{"compound": "AgAlSn", "space_group": "#107", "method": "DFT (PBEsol)", "cell volume per atom [Å3/atom]": 20}
{"compound": "stishovite (SiO2)", "system": "under uniaxial strain of -1.2% in the [110] direction", "method": "DFT (PBE)", "cell volume per atom [Å3/atom]": 8, "expt.": "unstrained SiO2 (P42/mnm): volume 7.75 Å³/atom (diffraction)"}